Computed values

According to DFT-LDA, Ba2Au2GaSn in Pmc2_1 (1:1 superlattice) (remark: doubtful: it includes the strain energy of another functional's geometry) has an energy of formation of -0.65 eV per atom.
At the SOGGA level, VRu3 in Pm-3m shows an energy of formation of -0.07 eV per atom.
At the r2SCAN meta-GGA level, InBiV2O8 in I-4 (1:1 superlattice) shows a hole mass (harmonic mean over directions) of 3.608 m_e and a median energy of the optical transitions of 6.025 eV.
At the HLE17 level, SrMgNiPdSi2 in P2/m (1:1 superlattice) shows a density of states within about 0.4 eV of the Fermi level of 0.434 states/eV per atom.
According to HSE06 hybrid DFT, BaMg2Co in Cmcm (remark: doubtful: it includes the strain energy of another functional's geometry) has an energy of formation of 0.06 eV per atom.
According to HISS, Ti2AgAu in P2/m (4:4 superlattice) (remark: doubtful) has a volume of 17.4 Å³ per atom.
At the HSE06 hybrid DFT level, BiSbNb2O8 in Cm (2:2 superlattice) shows an energy of formation of -2.16 eV per atom.
According to DFT (PBEsol), In2Te in C2/m (remark: doubtful) has a lattice constant c of 6.283 Å.
According to LDA (VWN), KNaCu2Te2 in P-3m1 has a calculated band gap of 0.55 eV.
At the DFT (PBEsol) level, MnCu in Pmma (2:2 superlattice) shows a volume of 11.0 Å³ per atom.
At the HSE06+D3(BJ) level, 2H-NbS2 in P6_3/mmc shows a calculated band gap of 0.00 eV. As measured, it has a band gap of 0 eV (a metal, no gap).
According to SCAN, chalcopyrite ZnGeAs2 (remark: doubtful: it includes the strain energy of another functional's geometry) has an energy of formation of -0.19 eV per atom. In experiments on it, the formation enthalpy is -73.2 kJ/mol.